Computed values

PBE+U run on Er3Ni2O7 (Cmcm) (remark: 4f levels left out) finished: computed lowest unoccupied minus highest occupied band energy on the Brillouin-zone sampling grid (can exceed the band gap, 0 if smaller than 0.1 eV) = 0.00 eV
r2SCAN meta-GGA run on HfSSe (P2/m, No. 10) finished: computed E_gap = 0.7 eV
DFT (PBEsol) run on CuGdInO4 (I4mm, No. 107), at 2 gigapascals finished: a-axis lattice constant = 3.819 angstrom, lattice constant c = 11.40 angstrom, density = 7.985 g/cm3, average nearest-neighbour interatomic distance = 2.076 angstrom, minimum first-shell coordination distance d_min of O = 1.910 angstrom, maximum distance from O to its first-shell neighbors = 2.265 angstrom
DFT (PBEsol) run on O2Sb (P4_2/mnm, No. 136) finished: density = 6.306 g/cm3, average nearest-neighbour interatomic distance = 2.126 angstrom, a-axis lattice constant = 4.922 angstrom, lattice constant c = 3.343 angstrom, shortest Sb nearest-neighbor distance = 2.126 angstrom; vs experiment: O2Sb (orthorhombic, Pna21): density = 6.64 g/cm³ (298 K)
DFT-LDA run on hcp Co (P6_3/mmc, No. 194) finished: cell volume per atom = 10 Å3/atom; vs experiment: volume = 11.07 Å³/atom (diffraction)
r²SCAN+rVV10 run on AlAsGaP (Pmm2, No. 25), biaxially strained by +1.2% in the (010) plane finished: cell volume per atom = 22 Å3/atom
HSE06@PBE run on AlAsIn3P3 (Aem2, No. 39), under uniaxial strain of +1% in the [010] direction finished: computed E_gap = 1.7 eV
DFT (PBE) run on ordered Ga0.5Al0.5N (P3m1, No. 156), under uniaxial strain of -0.75% in the [0001] direction finished: mean transverse strain ε_trans = 0.144 %
MACE-MPA-0 (machine-learned potential) run on OSe5Sr2Zr2 (Amm2, No. 38) finished: cell volume per atom = 27 Å3/atom
HSE06 hybrid DFT run on CEuO3 (R3m, No. 160), lattice parameters set to BaCO3 values finished: maximum atom-resolved spin moment = 6.739 Bohr magnetons
GFN1-xTB (tight binding) run on AgCl2Cu (P3m1, No. 156), biaxially strained by +1.2% in the (0001) plane finished: strain energy = 1.049 meV atom⁻¹, average in-plane stress (tensile positive) = 0.598 GPa
HSE06 hybrid DFT run on NaLaS2 (I41/amd), started as Fdd2 finished: computed minimum direct band gap = 3.300 eV
PET-OMat-S (machine-learned potential) run on TaN (P-6m2) finished: polycrystalline shear modulus in the Voigt-Reuss-Hill approximation = 217.6 GPa, Hill-averaged Young's modulus = 538.2 GPa, ΔE relative to P-62m = -6.91 meV atom⁻¹, ν (Hill average) = 0.237, polycrystalline P-wave velocity = 6.536 km s⁻¹, aggregate shear-wave velocity V_S = 3.838 km s⁻¹; vs experiment: TaN (ε, P-62m): Young's modulus = 575.65 GPa (293 K)
DFT (PBEsol) run on NbTiWSi6 (P2) finished: cell volume per atom = 14 Å3/atom
DFT (PBE) run on MnNi2 (P-3m1, No. 164) finished: formation energy per atom = 0.1 eV atom⁻¹
PET-OMat-S+D3(BJ) (machine-learned potential) run on ordered Sc0.5In0.5N (P4/mmm, No. 123), +1.5% uniaxial deformation along [001], cell otherwise fixed (remark: without LO-TO splitting) finished: top zone-centre optical mode = 491 cm⁻¹
DFT (PBEsol) run on C4CoSc3 (Immm, No. 71), under uniaxial strain of -1% in the [100] direction finished: density of electronic states g(E) within roughly 0.2 eV on either side of the Fermi level = 0.385 states/eV per atom, strain energy = 0.943 meV atom⁻¹, applied uniaxial stress (σ > 0 for tension) = -2.582 GPa
PET-OMat-S (machine-learned potential) run on AlBiO6Sc2 (R3, No. 146) finished: bulk modulus B_0 = 159 GPa
DFT (PBEsol) run on CuMg2 (P6_222, No. 180), under uniaxial strain of +1% in the [1-100] direction finished: computed E_gap = 0.0 eV; vs experiment: unstrained CuMg2 (Fddd): band gap = 0 eV (metallic, no gap)
SevenNet-0 (machine-learned potential) run on Mn6SnGeC2 (P4/mmm) finished: cell volume per atom = 11 Å3/atom
DFT-LDA run on SbScSeTe2 (C2/m, No. 12) finished: formation energy per atom = -0.8 eV atom⁻¹
DFT (PBE) run on AlInN3Sc (P3m1, No. 156) finished: formation energy per atom = -0.8 eV atom⁻¹
DFT-LDA run on ordered Ga0.5Al0.5Sb (R3m, No. 160) finished: polycrystalline shear modulus in the Voigt-Reuss-Hill approximation = 33.29 GPa, Hill-averaged Young's modulus = 83.40 GPa, single-crystal elastic constant C11 = 106.2 GPa, single-crystal elastic constant C12 = 34.21 GPa, single-crystal elastic constant C13 = 28.28 GPa
DFT (PBEsol) run on CoNiPt (P3m1, No. 156) finished: formation energy per atom = 0.0 eV atom⁻¹